Crystal & Symmetry & observed & Functional & Result \\
\hline
GaSc3N4 (gallium scandium nitride) & Imm2, #44 & - & PBEsol & theoretical band gap 1.12 eV \\
rock-salt KBr & Fm-3m & optical gap 6.7 eV (lowest absorption peak) & AM05 & theoretical band gap 4.54 eV \\
intermetallic Ti4PbSn & P-6m2, #187 & - & r2SCAN & reflectance at 589 nm 52.50 %; refractive index at a wavelength of 589 nm 3.300; k at 589 nm 3.050; k at 193 nm 2.900 \\
YHf3N4 & P63/mmc & - & PET-OMAD-S (machine-learned potential) & ΔH_f -1.95 eV/atom \\